Simulation summary

r²SCAN+D3(BJ)-ATM gives NbSbP2O10 [P4mm] (+1.6% biaxial strain in the (001) plane) a calculated smallest direct gap of 1.955 eV.

When unstrained CdP2 (P43212) is measured, the highest zone-centre phonon is 465.7 cm⁻¹ (single crystal, infrared reflectance). PBEsol gives CdP2 [Pna21] (-1.5% uniaxial strain along [010], other dimensions held) (remark: without LO-TO splitting) a highest phonon wavenumber at q = 0 (without LO–TO splitting) of 465 cm⁻¹.

PET-OMAD-S (machine-learned potential) gives CoLaGe3 [I4mm] a frequency of the lowest Γ-point optical mode (negative values denote imaginary frequencies) of 100.9 cm⁻¹.

MACE-MPA-0 (machine-learned potential) predicts that Cu2NiW [P4mm] has a stiffness matrix element C44 of 108.8 GPa, a ν (Hill average) of 0.346, a speed of sound (longitudinal, polycrystalline) of 4.694 km s⁻¹, a polycrystalline transverse sound velocity of 2.277 km s⁻¹ and a ΘD (elastic) of 325.4 K.

MACE-MPA-0 (machine-learned potential) gives AgRb4CsO2Te [P4/mmm] a formation energy per atom of -1.0 eV/atom.

HSE06 gives wolframite-type WMgO4 a shortest center-to-vertex distance in the O coordination polyhedron of 1.781 Å and a maximum first-shell O–neighbour separation r_max of 2.130 Å.

SOGGA gives ScLaO3 [P-6m2] a CBM effective mass of 0.51 m_e.

PBEsol predicts that VNbCuO6 [P1] has a frequency of the lowest Γ-point optical mode (negative values denote imaginary frequencies) of 94.63 cm⁻¹.

HISS gives HfYB4 [Immm] a calculated energy band gap of 0.0 eV.

PBEsol predicts that NbZnIn2 [P4/mmm] has a ρ(300 K) of 42 μΩ-cm.

r²SCAN predicts that GaRuZr [P-62m] has an electronic density of states near the Fermi level (within about 0.2 eV) of 0.272 states/eV per atom.

PBEsol gives Cd3MgTe4 [Pmm2] (+1.2% shear strain between [001] and [010]) a calculated smallest direct gap of 1.020 eV.

PET-OMat-S (machine-learned potential) predicts that ScNb2Mn3 [P4/mmm] has a stiffness matrix element C44 of 45.12 GPa, a ν (Hill average) of 0.313, a speed of sound (longitudinal, polycrystalline) of 5.596 km s⁻¹, a polycrystalline transverse sound velocity of 2.917 km s⁻¹ and a ΘD (elastic) of 394.8 K.

PBE0 predicts that Ga4InSb5 [R3m] has a calculated smallest direct gap of 0.988 eV.

PBEsol predicts that Al3CuIrMo3 [P3m1] (remark: without LO-TO splitting) has a highest phonon wavenumber at q = 0 (without LO–TO splitting) of 376 cm⁻¹.

HSE06 gives HfNbAs [P4/nmm] an electronic density of states near the Fermi level (within about 0.2 eV) of 0.438 states/eV per atom.

DD-PBE0 gives IrLiRb2Br6 [P-3m1] (on the lattice of Cs2LiIrBr6) a calculated energy band gap of 4.5 eV.

PBEsol gives Cu8Ir [I4/mmm] (-0.75% uniaxial strain along [110]) a frequency of the lowest Γ-point optical mode (negative values denote imaginary frequencies) of 126.1 cm⁻¹.

PBEsol predicts that Bi2O2Te [I4/mmm] has a stiffness matrix element C33 of 104.2 GPa, a stiffness matrix element C44 of 33.72 GPa, a ν (Hill average) of 0.293, a speed of sound (longitudinal, polycrystalline) of 3.707 km s⁻¹, a polycrystalline transverse sound velocity of 2.006 km s⁻¹ and a ΘD (elastic) of 246.1 K.

HSE06 predicts that In2AlP2As [I-4m2] (+0.8% biaxial strain in the (001) plane) has a calculated smallest direct gap of 1.706 eV.

CHGNet 0.3.0 (machine-learned potential) gives CuSnF6 [P-1] (-1.5% uniaxial strain along [010]) (remark: without LO-TO splitting) a highest phonon wavenumber at q = 0 (without LO–TO splitting) of 506 cm⁻¹.

PBEsol+U gives Ag3O [P-31m] a calculated energy band gap of 0.0 eV.

MACE-MPA-0 (machine-learned potential) predicts that Al2BaSiSe6 [P1] (remark: without LO-TO splitting) has a highest phonon wavenumber at q = 0 (without LO–TO splitting) of 406 cm⁻¹.

SevenNet-l3i5 (machine-learned potential) gives Au3Pt [C2/m] a frequency of the lowest Γ-point optical mode (negative values denote imaginary frequencies) of 57.16 cm⁻¹.

HSE06 predicts that NbYSe4 [C2/c] (+1% biaxial strain in the (010) plane) has a volume per atom of 25 Å^3/atom.

PBEsol gives Zn2Ru6Si3Ge [I4mm] a formation energy per atom of -0.4 eV/atom.

Measurements on LiBF4 (P3121) find a volume of 12.67 Å³/atom (200 K, diffraction). PET-MAD-S 1.6 (machine-learned potential) predicts that LiBF4 [Cmcm] has a volume per atom of 10 Å^3/atom.

r²SCAN+rVV10 predicts that NbAg5 [P4/mmm] has a calculated energy band gap of 0.0 eV.

When Bi2O3 (P-421c) is measured, the volume is 16.91 Å³/atom (diffraction). PBEsol gives HP-Bi2O3 a volume per atom of 15 Å^3/atom.

Experiment gives MgCu2SiSe4 (Pmn21) a = 7.953, b = 6.797, c = 6.507 Å (single crystal, 293 K, single-crystal X-ray diffraction, on the paper's own axes). Experiment gives unstrained MgCu2SiSe4 (orthorhombic, Pmn21) a density of 4.676 g/cm³ (single crystal, calculated from X-ray cell). r²SCAN gives MgCu2SiSe4 [Pmn21] (+2.4% uniaxial strain along [010]) a cell parameter a of 7.877 Å, a lattice parameter b of 6.945 Å, a lattice constant c of 6.483 Å, a mass density of 4.639 g/cc, a nearest-neighbor distance averaged over all atoms of 2.363 Å and a shortest center-to-vertex distance in the Mg coordination polyhedron of 2.569 Å.

PET-OMat-S (machine-learned potential) gives GaLaSi [P-6m2] a volume per atom of 23 Å^3/atom.

r²SCAN+rVV10 gives NbHf2S3Te3 [P3m1] a formation energy per atom of -1.2 eV/atom.